{"compound": "half-Heusler ZrCoSb", "space_group": "F4̄3m", "method": "PBEsol", "bulk modulus [GPa]": 150, "observed": "bulk modulus 135 GPa"}
{"compound": "Cs₃KI₄", "space_group": "Pm3̄m", "method": "PBE", "bulk modulus [GPa]": 9}
{"compound": "LaAgSb₂", "space_group": "P4/nmm", "method": "PBEsol", "bulk modulus [GPa]": 71, "observed": "bulk modulus 67.5 GPa (tetragonal ZrCuSiAs-type, powder, 300 K, synchrotron XRD under pressure)"}
{"compound": "Hf₃ZrN₄", "space_group": "Pm3̄m", "method": "PET-OMAD-S (machine-learned potential)", "bulk modulus [GPa]": 263}
{"compound": "K₃NaH₄", "space_group": "Pm3̄m", "method": "PBEsol", "bulk modulus [GPa]": 16}
{"compound": "antifluorite Li₂Se", "method": "PBEsol", "bulk modulus [GPa]": 35}
{"compound": "LuCu₂Si₂", "space_group": "I4/mmm", "method": "PET-OMAD-S (machine-learned potential)", "bulk modulus [GPa]": 118}
{"compound": "SrGaSiH", "space_group": "P3m1", "system": "ε_biax = +1% in the (0001) plane", "method": "PBEsol", "bulk modulus [GPa]": 52}
{"compound": "BAlP2", "space_group": "P-4m2", "method": "PBEsol", "bulk modulus [GPa]": 116}
{"compound": "InAl₂As₂Sb", "space_group": "I4̄m2", "method": "PBEsol", "bulk modulus [GPa]": 60}
{"compound": "CsInSe₂", "space_group": "I4/mcm", "method": "PET-OMAD-S (machine-learned potential)", "bulk modulus [GPa]": 19}
{"compound": "4H-Ag", "space_group": "P6₃/mmc", "method": "PET-OMAD-S (machine-learned potential)", "bulk modulus [GPa]": 113, "observed": "Ag (Fm-3m): bulk modulus 103.8 GPa (300 K, adiabatic)"}